DFT results

paraelectric LiNbO3 (R-3c), +3% uniaxial strain along [1-100] by HSE06@PBE => calculated smallest direct gap 4.506 eV [measured: unstrained LiNbO3 (R3c): smallest direct gap 4.12 eV (optical absorption)]